First-principles data

compound & space group & method & V(300 K) from PBEsol including phonons [Å3/atom] & measured \\
\hline
MgCl2O8 & P2_1/c, monoclinic & PBEsol, at 300 K with vibrations & 13.56 & volume 12.82 Å³/atom (296 K, diffraction) \\